First-principles data

compound	symmetry	case	measured	functional	remark	result
Nd4HfTi3O14(10-17) slab	R-3m	another cut	-	r2SCAN	-	surface formation energy 1.2 J m-2
CdTe: CdTe with 1 As and 3 Se added, and 3 Te removed, in charge state +1, structure 83945c	-	-	-	our DFT code (PBEsol)	-	E_rel (start = 0) 0.16 eV
ZrAgHg2	P4/mmm	-	-	PBE	-	atomic volume 21 Å³ per atom
scandium oxyiodide (ScOI)	C2/m	-	-	HSE06	-	theoretical minimum direct band gap 3.30 eV
L21 Rh2ZrSn	-	-	-	r2SCAN	-	crystal density 10.12 g cm⁻³; energy relative to competing phases 46 meV per atom; cohesive energy (E_coh) 5.75 eV per atom; total density of states (TDOS) at E_F 0.82 per eV per atom
perovskite KMgF3	Pm-3m	-	-	r2SCAN	-	hole self-trapping energy 1.34 eV; single-particle level of the hole polaron measured from the VBM 4.11 eV
Si: silicon with 1 B and 1 C added, in charge state +1, structure 85f0d2	-	-	-	our DFT code (PBEsol)	-	E_rel (start = 0) 0.12 eV
PdGa2	Fm-3m	-	-	r2SCAN	-	heat of formation -0.4 eV per atom
Be2Ga5AlI12	P21	-	-	r2SCAN+rVV10	-	net magnetization 0.0 μB/atom
Hf4Hg4N3	P-6m2	-	-	r2SCAN	-	heat of formation -1.0 eV per atom
BeGa2As2I2(001) slab	P-421m	-	-	HSE06, with the vacuum from r2SCAN+rVV10	-	ionization energy I from DFT-HSE06 5.61 eV; depth of the HSE06 conduction band minimum below the vacuum level 3.18 eV
In4As3Sb at a strain of −2%	-	-	-	VASP (mBJ)	-	base-10 logarithm of the direct electron Auger coefficient -25.78 cm⁶/s; direct hole Auger coefficient Cp (log10) -25.91 cm⁶/s; height of the lowest X or L conduction-band minimum 0.783 eV
NaAs4O6I	P6/mmm	-	-	G0W0@r2SCAN	-	quasi-particle gap from single-shot GW 4.62 eV
PaOsSi3	I4mm	-	-	r2SCAN	-	highest magnetic moment on any atom 0.51 Bohr magnetons; J_s 0.00 T; magnitude of the spin polarization at the Fermi level 0.0 %; ferromagnetic stabilization energy relative to the lowest competing magnetic order -12 meV per magnetic atom
orthorhombic bismuth selenide	Pnma	H(i)	-	the study of a defect (r2SCAN+rVV10, against HSE06's band edges)	-	defect formation enthalpy at mid-gap E_F under the growth conditions most favourable to the defect 0.94 eV
NdNiIn2	Cmcm	-	-	r2SCAN	4f moments left out	net magnetization 0.0 μB/atom
L10 VRh	-	-	-	r2SCAN	-	net magnetization 0.0 μB/atom
tetragonal rhenium disilicide	-	-	-	PBE	-	net magnetization 0.0 μB/atom
Mo2SbS2	P21/m	-	-	PBEsol	-	crystal density 6.79 g cm⁻³; total density of states (TDOS) at E_F 0.34 per eV per atom
RbLaO2	P63/mmc	-	-	r2SCAN	-	crystal density 5.39 g cm⁻³; cohesive energy (E_coh) 5.41 eV per atom
LiBeN	P4/nmm	(103) surface	-	r2SCAN	-	surface formation energy 1.2 J m-2
Zn(pyrazine)2ZrF6	-	-	-	our DFT code (PBE-D4)	-	pore-limiting diameter 3.88 Å; magnitude of the CO2 adsorption energy 49.9 kJ mol⁻¹; magnitude of the C2H2 adsorption energy 55.6 kJ mol⁻¹; E_b(Xe) 38.4 kJ mol⁻¹
Pd2Tl	Pnma	-	-	r2SCAN	-	atomic volume 17 Å³ per atom
Li2Al2CO2	R-3m	-	-	r2SCAN	-	theoretical bandgap 3.1 eV
weberite cadmium pyroantimonate	-	-	-	r2SCAN+rVV10	-	heat of formation -1.6 eV per atom
B2 ScPd	-	-	formation enthalpy = -178.6 kJ/mol (powder, direct synthesis calorimetry)	r2SCAN	-	heat of formation -0.9 eV per atom
BiCd2GaO6	R3	-	-	r2SCAN	no self-trapped carrier was found	electron self-trapping energy 0.00 eV
aluminum on the phosphorus-covered, 2-atomic-plane-thick ZnS film on (110) silicon	-	-	-	PBEsol	-	log₁₀ of the areal density of midgap states 13.57 per eV and cm²; interfacial separation energy 1.11 J m-2
Ta-doped WS2 (10^20.35 cm⁻³) grown at 900 °C with an anion share of 0.4	-	-	-	our DFT code (r2SCAN)	-	log10 of the hole concentration in cm⁻³ 20.35; supersaturation of the dopant -0.214 eV
Ba2Si5N8	Pmn21	-	-	r2SCAN	-	crystal density 4.63 g cm⁻³; energy relative to competing phases -18 meV per atom; cohesive energy (E_coh) 5.75 eV per atom
Ga4As3Sb at a strain of +0.3%	-	-	-	VASP (HSE06, coarse mesh)	-	base-10 logarithm of the direct electron Auger coefficient -31.71 cm⁶/s; direct hole Auger coefficient Cp (log10) -28.07 cm⁶/s; height of the lowest X or L conduction-band minimum 0.424 eV
PdPbBi2	P4/nmm	-	-	r2SCAN	-	net magnetization 0.0 μB/atom